DFT results

| formula | symmetry | system | method | remark | result | expt. |
|---|---|---|---|---|---|---|
| Au4In3Sb | Pmm2 | - | HSE | - | density of states N(E) averaged over approximately EF ± 0.4 eV 0.295 states/eV per atom | - |
| La2MnZnN | P4/mmm | neutral Vac_La defect, 30-atom cell | PBEsol+DMFT | - | largest lasting magnetic moment of any d shell in the paramagnetic regime 3.555 μB; instantaneous d-shell moment (maximum over sites) 3.725 μB | - |
| (11-20) Sc4Ir2Si surface | R-3m | 11.3 Å film | r²SCAN | - | electron work function 3.62 eV | - |
| AgCuAlGaSe4 | Pm | - | PBEsol+D3(BJ) | - | AgCuAl2Se4–AgCuGa2Se4 mixing energy (Amm2 endmembers as reference) 1.058 meV per atom | - |
| Al2GeTe | I-42d | - | GGA-PBEsol | - | compression modulus 54 GPa | - |
| Ba2TlPCl2 | P-6m2 | - | GGA-PBEsol | - | computed energy band gap 0.62 eV | - |
| ScFe6Ge4 | R-3m | - | GGA-PBEsol | not the ground state | net magnetic moment μ 0.90 μB/atom | - |
| RbCuCl3 | C2/c | neutral Rb vacancy, 40-atom cell | GGA-PBEsol | - | total magnetization of the cell 7 μB; maximum spin magnetic moment on a single atom 0.502 μB | - |
| RuNi3Al4 | Cmmm | Cu_Ru defect, 1 in 4 | MS-PBEl | - | density of states N(E) averaged over approximately EF ± 0.4 eV 0.433 states/eV per atom | - |
| AgAu2InSb2 | P-4m2 | Li_Ag defect, 1 in 4 | r²SCAN | - | density of states N(E) averaged over approximately EF ± 0.4 eV 0.324 states/eV per atom | - |
| NiAl2O4 | I41/amd | As_Al defect, 1 in 8 | PBEsol+DMFT | - | largest lasting magnetic moment of any d shell in the paramagnetic regime 1.932 μB; instantaneous d-shell moment (maximum over sites) 1.953 μB | - |
| Sc3Cu3Se4S2 | Cm | - | GGA-PBEsol | doubtful | effective mass of electrons 0.64 m_0 | - |
| (1 1 0) TiNb surface | Pm-3m | 9.1 Å film | GGA-PBEsol | - | electron work function 4.65 eV | - |
| hexagonal C40 TiSi2 | - | - | GGA-PBEsol | - | formation energy -0.66 eV/atom | TiSi2 (Fddd): formation enthalpy -170.9 kJ/mol (powder, high-temperature calorimetry) |
| K2AuCoO4 | Amm2 | - | GGA-PBEsol | doubtful: the gap is so narrow that the bands may be inverted | harmonic mean of the directional hole effective masses 3.620 m_0 | - |
| Bi3Se4 | R-3m | Ga substituting for Bi (site 2 of 2), 1 in 12 | rev-vdW-DF2 | - | substitution energy E_sub -0.51 eV | - |